rock-salt ZrN [Fm-3m] by DFT (PBEsol) => volume 11.8 Å³ per atom [experiment: volume = 11.99 Å³/atom (diffraction)]
SnPbSi4Ge6 [Cm] by PET-OMat-S (machine-learned potential) => formation enthalpy 0.10 eV/atom
GeSe2 [I-42d], neutral O interstitial, 24-atom cell by DFT (PBE) => displacement d_max of the most displaced host atom 0.654 angstrom
Zr₂CO (110) [P4/mmm], thickness t = 6.9 Å by r2SCAN meta-GGA (remark: doubtful: it includes the strain energy of another functional's geometry) => E_surf 1.36 J m-2